Computed values

When the orthorhombic CuS(0 1 0) surface in Cmcm (terminated by Cu over S, 2 Cu and 4 S) is calculated with r2SCAN meta-GGA, the surface energy is 0.5 J/m².
We ran r2SCAN meta-GGA on cubic Ag3AsO4 in P-43n and found that its volume is 14 Å³ per atom. As measured, Ag3AsO4 (P-43n) has a volume of 14.31 Å³/atom (diffraction).
We ran r²SCAN with HSE06 band edges on Al on C's site in Mg2B24C in P-4n2 (remark: further charges may be stable) and found that its transition level above valence band (+3/+1) is 0.21 eV, its transition level below conduction band (+3/+1) is 3.18 eV, its transition level above valence band (+1/0) is 1.05 eV, its transition level below conduction band (+1/0) is 2.34 eV, its transition level above valence band (0/-1) is 1.74 eV and its transition level below conduction band (0/-1) is 1.66 eV.
When a neutral missing Mg atom in hexagonal Mg2Ga in P-62c (6g (0.28, 0, 0), magnesium-rich growth) is calculated with r2SCAN meta-GGA, the formation energy is 0.8 eV.
We ran r2SCAN meta-GGA on the (101) surface of EuCo2As2 in I4/mmm (ending in As over Co) and found that its tensile surface stress averaged over directions is 0.7 N/m.
When the hexagonal CdTe(10-12) surface in P6422 (terminated by CdTe over CdTe and CdTe, from the bulk band edges) is calculated with HSE06 hybrid DFT, the electron affinity is 4.8 eV. In the lab, CdTe (F-43m) shows an electron affinity of 4.28 eV.
We ran r²SCAN with HSE06 band edges on a F-for-O substitution in tetragonal PbTeO3 (4a position (0.12, 0.48, 0.6), optimal growth conditions for forming this defect) and found that its formation energy with Fermi level at valence band top (charge +1) is -1.81 eV and its formation energy with Fermi level at valence band top (charge -1) is 4.13 eV.
When a chemically disordered alloy of Mg0.125Cu0.875WO4 in P2/c is calculated with r2SCAN meta-GGA (remark: The cell didn't keep the structure that is given, since it was strained by 7%, so its values are those of a distorted form), the mean sizes of spin moments in atomic spheres (Cu) is 0.69 μB.
When the rhombohedral RbYS2(10-11) surface in R-3m (terminated by a half layer of Rb over S, from the bulk band edges) is calculated with HSE06 hybrid DFT, the ionization potential is 4.9 eV.
We ran r²SCAN+rVV10 with HSE06 band edges on a missing Cd atom in monoclinic CdC4N2H4Cl2 in C2/m (remark: further charges may be stable) and found that its unpaired electrons (charge +2) is 0.00, its unpaired electrons (charge +1) is 1, its unpaired electrons (charge 0) is 2, its unpaired electrons (charge -1) is 1 and its unpaired electrons (charge -2) is 0.00.
When the (111) surface of FeSi in Pm-3m (ending in half a plane of Fe over Si) is calculated with r2SCAN meta-GGA, the work function is 4.5 eV.
When the (001) surface of Li2Sr3 in P42/mnm (ending in 2 Sr over Li and, on the other side, ending in Li over Sr) is calculated with r2SCAN meta-GGA, the mean surface energy is 0.43 J/m² and the mean tensile surface stress averaged over directions is 0.4 N/m.
We ran r2SCAN meta-GGA on the (010) surface of 6-MnP4 in P-1 (ending in MnP4 over MnP2) and found that its outer atoms move out from slab middle (Mn) is -0.26 Å.
We ran r2SCAN meta-GGA on the trigonal CaAgAu2Ga2(01-12) surface in P-3m1 (terminated by Au over Ga) and found that its surface energy is 0.8 J/m².
We ran r2SCAN meta-GGA on the monoclinic LiBS2O8(0 2 1) surface in Pc (terminated by a half layer of O over O, O (out of 3 O) and 2 O, from the bulk band edges) and found that its electron affinity is 2.2 eV.
When a missing O atom in tetragonal Sr3Sc2O6 in I4/mmm (Wyckoff site 8g, x = 0, y = 0.5, z = 0.08) is calculated with DD-RSH-CAM (remark: further charges may be stable), the transition level above valence band (+2/+1) is 3.88 eV, the transition level below conduction band (+2/+1) is 1.64 eV, the transition level above valence band (+1/0) is 4.51 eV and the transition level below conduction band (+1/0) is 1.01 eV.